First-principles data

According to r²SCAN, LaMo3N5 (P21, monoclinic) has an average volume per atom of 12.3 Å^3/atom.

According to r²SCAN, BaMoO3 (Pn-3) has an average volume per atom of 14.5 Å^3/atom.

At the r²SCAN level, KNiCoSe2 (C222, orthorhombic) shows an average volume per atom of 20.8 Å^3/atom.

At the r2SCAN+U level, BiFe3O6 (Pna21) shows an average volume per atom of 12.1 Å^3/atom.

According to r2SCAN+rVV10, Ag2ZnSb (P-3m1, trigonal) has an average volume per atom of 20.1 Å^3/atom.

According to r2SCAN+U, MnGeO2(BO3) (P21/c, monoclinic) has an average volume per atom of 11.4 Å^3/atom.

According to r²SCAN, W2Mo2Mn (R-3m, rhombohedral) has an average volume per atom of 15.4 Å^3/atom.

According to r²SCAN, Mn3PtSi4 (R3) has an average volume per atom of 12.5 Å^3/atom.

According to r²SCAN, SrLa2ZnO5 (Pnma, orthorhombic) has an average volume per atom of 15.0 Å^3/atom.

According to r2SCAN+rVV10, Tl2SnS3 (Pnma, orthorhombic) has an average volume per atom of 26.1 Å^3/atom. When Tl2SnS3 (C2/m) is measured, the volume is 27.15 Å³/atom (diffraction).

At the r2SCAN+rVV10 level, Al3SbO6 (Cmc21, orthorhombic) shows an average volume per atom of 11.6 Å^3/atom.

At the r2SCAN+rVV10 level, CuZnSiPSe2 (I-42d) shows an average volume per atom of 20.1 Å^3/atom.

At the r2SCAN+rVV10 level, CrSiTeO7 (P-1, triclinic) shows an average volume per atom of 11.1 Å^3/atom.

According to r²SCAN, BeIn2Si5S12 (P1, triclinic) has an average volume per atom of 22.1 Å^3/atom.

At the r²SCAN level, Pt3B2 (R-3c, rhombohedral) shows an average volume per atom of 12.3 Å^3/atom.

According to r²SCAN, CuNiPd3Se4 (P21, monoclinic) has an average volume per atom of 18.2 Å^3/atom.